First-principles data

* CaAl2Si2-type BaCd2As2 in P-3m1: LAK volume 29.3 Å3/atom
* Ni2PdMoGe2 in P4mm, -1.5% [001] uniaxial strain, lateral dimensions fixed: GGA-PBEsol (remark: without LO-TO splitting) highest phonon wavenumber at q = 0 (without LO–TO splitting) 299 1/cm
* zinc-blende AlAs in F-43m, +3% uniaxial strain along [110]: r2SCAN meta-GGA volume 23.2 Å3/atom [observed: unstrained AlAs (F-43m): volume = 22.67 Å³/atom (diffraction)]
* AlCaBa2 in P4mm: r2SCAN meta-GGA density of states within about 0.2 eV of the Fermi energy 1.240 states/eV per atom, mean Fermi speed 2.573 10⁵ m/s, orientationally averaged unscreened plasma frequency 2.650 eV, free-carrier plasma energy in the ab plane 2.908 eV, intraband plasma energy for polarisation parallel to the c axis 2.040 eV, direction-averaged ρλ 24.34 10⁻¹⁶ Ω m²